First-principles data

compound	space group	case	measured	functional	result
Eu2STe	P4/mmm	+1% axial strain in the [001] direction	-	DFT (PBE)	lattice constant a 4.393 Å; lattice constant c 6.294 Å; density 6.337 g/cm³; mean distance to the nearest neighbour 3.107 Å; shortest distance from Te to its first shell of neighbours 3.107 Å; longest distance from Te to its first shell of neighbours 3.147 Å
Zr2TiSnS8	P2/m	-0.75% axial strain in the [100] direction	-	PBE+D3(BJ)	lattice constant a 6.218 Å; lattice constant b 3.583 Å; lattice constant c 11.31 Å; density 3.990 g/cm³; mean distance to the nearest neighbour 2.510 Å; shortest distance from Ti to its first shell of neighbours 2.455 Å
Si2N2O	Cmc21	-	a = 8.871, b = 5.491, c = 4.85 Å (diffraction, on the paper's own axes), density = 2.84 g/cm³ (sinoite, calculated from X-ray cell)	DFT (PBEsol)	lattice constant a 8.931 Å; lattice constant b 5.521 Å; lattice constant c 4.868 Å; density 2.773 g/cm³; mean distance to the nearest neighbour 1.671 Å; shortest distance from N to its first shell of neighbours 1.727 Å
Li4AlTaO6	Amm2	-	-	DFT (PBEsol)	lattice constant a 3.965 Å; lattice constant b 10.33 Å; lattice constant c 6.177 Å; density 4.356 g/cm³; mean distance to the nearest neighbour 1.871 Å; shortest distance from Li to its first shell of neighbours 1.919 Å
Ba2TmCoTe5	Cmc21	-	-	DFT (PBE)	lattice constant a 4.493 Å; lattice constant b 20.14 Å; lattice constant c 14.11 Å
Li4Au3Cu3Ge2	Cm	-	-	DFT (PBE)	lattice constant a 8.625 Å; lattice constant b 5.455 Å; lattice constant c 9.151 Å; density 7.870 g/cm³; mean distance to the nearest neighbour 2.626 Å; β of the conventional cell 110.7 °
CdCoPO5	C2	-	-	PBE+U	lattice constant a 10.13 Å; lattice constant b 7.769 Å; lattice constant c 8.310 Å; β of the conventional cell 93.60 °
HfTi2SiO8	Pm	+3% axial strain in the [010] direction	-	r2SCAN meta-GGA	lattice constant a 4.506 Å; lattice constant b 3.052 Å; lattice constant c 9.060 Å; density 5.736 g/cm³; mean distance to the nearest neighbour 1.898 Å; shortest distance from Si to its first shell of neighbours 1.723 Å
Ti3MoAl8	Imm2	-2% axial strain in the [100] direction	-	DFT (PBEsol)	lattice constant a 3.831 Å; lattice constant b 3.951 Å; lattice constant c 24.21 Å; density 4.127 g/cm³; mean distance to the nearest neighbour 2.676 Å; shortest distance from Al to its first shell of neighbours 2.627 Å
Ba3WS6	Fm-3m	-	-	r2SCAN meta-GGA	lattice constant a 10.51 Å; density 4.506 g/cm³; mean distance to the nearest neighbour 2.689 Å
Ge7SiC8	P3m1	+0.8% biaxial strain in the (0001) plane	-	rev-vdW-DF2	lattice constant a 3.013 Å; lattice constant c 26.62 Å; density 5.018 g/cm³; mean distance to the nearest neighbour 1.898 Å; shortest distance from Si to its first shell of neighbours 1.844 Å; longest distance from Si to its first shell of neighbours 1.909 Å
B1 NbC	-	-	a = 4.47 Å (fcc, 298 K), density = 7.8 g/cm³ (face-centred cubic)	DFT (PBEsol)	lattice constant a 4.448 Å; density 7.918 g/cm³; mean distance to the nearest neighbour 2.224 Å; shortest distance from Nb to another atom 2.224 Å
Cr4Sn2O9F2	C2/m	-	-	PBE+U	lattice constant a 14.71 Å; lattice constant b 3.788 Å; lattice constant c 10.35 Å; β of the conventional cell 133.9 °
NaCoTi3O8	Cm	-	-	PBE+U	lattice constant a 12.41 Å; lattice constant b 3.842 Å; lattice constant c 6.504 Å; β of the conventional cell 107.7 °
baddeleyite (ZrO2)	-	-1% biaxial strain parallel to (001)	ZrO2 (P21/c): a = 5.148, b = 5.203, c = 5.316 Å (on the paper's own axes); unstrained ZrO2 (α, P21/c): density = 5.68 g/cm³	DFT (PBEsol)	lattice constant a 5.077 Å; lattice constant b 5.160 Å; lattice constant c 5.344 Å; density 5.924 g/cm³; mean distance to the nearest neighbour 2.067 Å; shortest distance from O to its first shell of neighbours 2.032 Å
Eu3Al2As4	C2/c	-	-	PBE+U	lattice constant a 13.52 Å; lattice constant b 10.47 Å; lattice constant c 6.817 Å; β of the conventional cell 90.10 °
Na4Au2SbAs	Amm2	+1.5% biaxial strain parallel to (100)	-	DFT (PBE)	lattice constant a 5.880 Å; lattice constant b 9.297 Å; lattice constant c 7.424 Å; density 5.586 g/cm³; mean distance to the nearest neighbour 2.856 Å; shortest distance from Au to its first shell of neighbours 2.533 Å
TaNbW2	P2/m	-	-	DFT (PBE)	lattice constant a 2.811 Å; lattice constant b 4.570 Å; lattice constant c 5.365 Å; density 15.68 g/cm³; mean distance to the nearest neighbour 2.797 Å; β of the conventional cell 99.72 °
GeSe	-	ultrathin sheet	-	DFT (PBEsol)	lattice constant a 3.942 Å; lattice constant b 4.071 Å; mean distance to the nearest neighbour 2.505 Å; height between the outermost atoms 2.641 Å; shortest distance from Se to its first shell of neighbours 2.505 Å; longest distance from Se to its first shell of neighbours 2.664 Å
GaTaO4	Cmc2_1	+2% biaxial strain parallel to (010)	-	DFT (PBE)	lattice constant a 3.802 Å; lattice constant b 15.84 Å; lattice constant c 5.275 Å; density 6.577 g/cm³; mean distance to the nearest neighbour 1.912 Å; shortest distance from Ga to its first shell of neighbours 1.876 Å
beta-Si3N4	-	initial structure: P63/m	a = 7.595 Å (β), density = 3170 kg/m³ (β)	DFT (PBEsol)	lattice constant a 7.625 Å; lattice constant c 2.910 Å; density 3.179 g/cm³; mean distance to the nearest neighbour 1.736 Å; shortest distance from Si to another atom 1.733 Å
Hf2TiO6	I4/mmm	under 16 GPa	-	DFT (PBEsol)	lattice constant a 3.445 Å; lattice constant c 14.62 Å; density 9.587 g/cm³; mean distance to the nearest neighbour 2.099 Å; shortest distance from Ti to its first shell of neighbours 2.078 Å; longest distance from Ti to its first shell of neighbours 2.078 Å
MnRh3B2C2	P-6m2	-1.2% uniaxial strain along [0001]	-	DFT-LDA	lattice constant a 3.181 Å; lattice constant c 8.475 Å; density 9.150 g/cm³; mean distance to the nearest neighbour 1.964 Å; shortest distance from C to its first shell of neighbours 1.530 Å; longest distance from C to its first shell of neighbours 1.530 Å
V2Pt3SSe9	P3m1	-	-	PBE+D3(BJ)	lattice constant a 3.648 Å; lattice constant c 25.79 Å; density 7.988 g/cm³; mean distance to the nearest neighbour 2.500 Å; shortest distance from Pt to its first shell of neighbours 2.497 Å; longest distance from Pt to its first shell of neighbours 2.505 Å
ScAlN2	C2/m	+2% biaxial strain parallel to (001)	-	DFT (PBEsol)	lattice constant a 10.23 Å; lattice constant b 3.085 Å; lattice constant c 5.215 Å; density 4.099 g/cm³; mean distance to the nearest neighbour 2.091 Å; shortest distance from Sc to its first shell of neighbours 2.114 Å
TiMoN2	P-3m1	under 7.5 GPa	-	DFT (PBEsol)	lattice constant a 2.810 Å; lattice constant c 5.501 Å; density 7.583 g/cm³; mean distance to the nearest neighbour 2.113 Å; mean distance from the Ti site to its 6 nearest neighbours 2.098 Å
BiFeO3	R3m	under 12 GPa	BiFeO3 (R3c) at ambient pressure: density = 8.39 g/cm³ (polycrystal, X-ray)	DFT (PBEsol)	lattice constant a 5.289 Å; lattice constant c 6.592 Å; density 9.760 g/cm³; mean distance to the nearest neighbour 1.956 Å; shortest distance from Bi to its first shell of neighbours 2.315 Å; longest distance from Bi to its first shell of neighbours 2.315 Å
Bi4SSeTe4	C2/m	-	-	PBE+D3(BJ)	lattice constant a 19.90 Å; lattice constant b 4.272 Å; lattice constant c 7.398 Å; density 7.758 g/cm³; mean distance to the nearest neighbour 3.031 Å; β of the conventional cell 97.13 °
Sc3In2Ga3	P-6m2	-1% uniaxial strain along [0001]	-	DFT-LDA	lattice constant a 6.328 Å; lattice constant c 4.534 Å; density 6.057 g/cm³; mean distance to the nearest neighbour 2.866 Å; shortest distance from In to its first shell of neighbours 2.931 Å; longest distance from In to its first shell of neighbours 3.171 Å
SrPd2AsSb	I4mm	-	-	r2SCAN meta-GGA	lattice constant a 4.523 Å; lattice constant c 10.68 Å; density 7.558 g/cm³; mean distance to the nearest neighbour 2.748 Å
FeVO4	Immm	-	FeVO4 (P-1): density = 3650 kg/m³	DFT (PBE)	lattice constant a 5.661 Å; lattice constant b 6.281 Å; lattice constant c 6.408 Å; density 4.979 g/cm³; mean distance to the nearest neighbour 1.883 Å
YZnIn	Imma	-	-	DFT (PBE)	lattice constant a 5.587 Å; lattice constant b 5.963 Å; lattice constant c 8.065 Å; density 6.653 g/cm³; mean distance to the nearest neighbour 2.991 Å; shortest distance from In to its first shell of neighbours 2.870 Å